Computed values

crystal	symmetry	system	method	remark	result	experiment
graphite (C)	P63/mmc	2D slab, number of layers: 2	LDA	doubtful	E_vac − E_F 4.46 eV	C (graphene monolayer, P63/mmc): work function 4.4 eV (monolayer, UPS)
cubic Ag3AsS4	P-43m	neutral antisite As on the S sublattice (As_S), supercell of 32 atoms	PBE	doubtful	density of states within about 0.4 eV of the Fermi energy 0.291 states/eV per atom	-
Ge5SiN8	R-3m	neutral Ge vacancy (6-fold site), 28-atom cell	PBE	doubtful: the moment doesn't fit the electron count, so bands are partly filled on this k-mesh	total magnetic moment per cell 1 μB; maximum spin magnetic moment on a single atom 0.133 μB	-
monoclinic Sn4S5Te2Se	Cm	-	r2SCAN	-	average volume per atom 26.9 A^3/atom	-
rock-salt PbSe	Fm-3m	neutral Se vacancy, 32-atom cell, Pb-rich	LAK	doubtful: it includes the strain energy of another functional's geometry	ΔE_f 0.92 eV	-
Bi2SbAsS4I4	Pm	-	PBE+D3	-	electron band mass 0.33 m0	-
D019 WCo3	P63/mmc	(0001) surface, 4.1 Å film	EAM (force field)	-	γ_surf 1.79 J m-2	-
hexagonal Ag3Li	P63/mmc	neutral Li vacancy (V_Li), in-plane strain: +3% biaxial, plane: (0001), cell size: 24 atoms, μ_Ag at the Ag-rich limit	r2SCAN	doubtful: it includes the strain energy of another functional's geometry	ΔE_f 0.92 eV	-
GdEuO2	R3m	(11-20) surface, 5.7 Å film	PBE	doubtful	density of states within about 0.2 eV of the Fermi energy 0.650 states/eV per atom; spin polarization near the Fermi level 44.55 %	-
zinc-blende GaSb	-	-	SevenNet-l3i5 (machine-learned potential)	-	longitudinal sound velocity v_l (polycrystalline) 2.949 km s⁻¹; aggregate shear-wave velocity V_S 1.769 km s⁻¹; Debye temperature Θ_D from the average sound velocity 189.0 K	longitudinal speed of sound 4.3 km/s, transverse speed of sound 2.52 km/s, Debye temperature 266 K (referred to 0 K)
alpha-quartz GeO2	P3221	(0001) surface, 9.6 Å film	HSE06@PBE	-	VBM depth below vacuum 9.62 eV	-
monoclinic CdCaBr4	P2/m	2D slab, number of layers: 2	HSE06@PBE	-	electron affinity χ 3.79 eV	-
NiAs-type PtSb	-	(10-10) surface plane, d_slab = 3.7 Å	WC	doubtful: it includes the strain energy of another functional's geometry	γ_surf 0.91 J m-2	-
InGaSe2	R3m	-	PBE+D3(BJ)	-	harmonic mean of the directional hole effective masses 0.119 m0; shear modulus (VRH average) 16.97 GPa; modulus of elasticity (Hill average) 42.59 GPa; C11 75.91 GPa; C12 21.76 GPa	-
orthorhombic CaSrH4	Pmc21	(010) surface plane, d_slab = 6.9 Å	HSE06+D3(BJ)	-	computed lowest direct band-gap energy E_dir 3.641 eV	-
molybdomenite (PbSeO3)	-	-	r2SCAN+rVV10	doubtful: it includes the strain energy of another functional's geometry	E_f -1.20 eV/atom	formation enthalpy -127.3 kcal/mol (298 K)